Computed values

Nb5Mo (P4/mmm) by DFT-r2SCAN -> c-axis resistivity scaling figure of merit (ρ0λ) 7.057 10⁻¹⁶ Ω m²
3R-WSe2, -0.5% biaxial strain in the (0001) plane by rev-vdW-DF2 -> (0001) out-of-plane strain 0.275 %
Al2CTe (I-42d) by DFT-r2SCAN -> incompressibility 96 GPa
WMoSn (I4/mmm), at 3 GPa by AM05 -> mean density of states in a window of roughly ±0.2 eV centred on EF 0.314 states/eV per atom
Zr6Ag3Al2In (Cmmm) by PET-MAD-S 1.6 (machine-learned potential) -> formation energy per atom -0.23 eV/atom
PbCd4SeTe4 (R3m) by DFT-PBEsol -> volume 34.9 Å3/atom
Ag2In (Cmcm) by DFT-r2SCAN -> volume 18.9 Å3/atom
ordered MnS0.2Se0.6Te0.2 (R3m) by DFT-r2SCAN (remark: not the ground state) -> magnetization M 2.50 Bohr magnetons per atom
NaMgAs (F-43m) by rSCAN -> volume 22.9 Å3/atom [experiment: NaMgAs (P4/nmm): volume = 23.18 Å³/atom (diffraction)]
Hf2TaCu (P4/mmm) by DFT-HSE06 -> volume 18.9 Å3/atom
ordered Mg0.8Zn0.2O (Immm) by DFT-r2SCAN -> electron effective mass m* 0.36 m₀
Ca2MgCo2 (Immm) by DFT-PBEsol -> magnetization M 0.29 Bohr magnetons per atom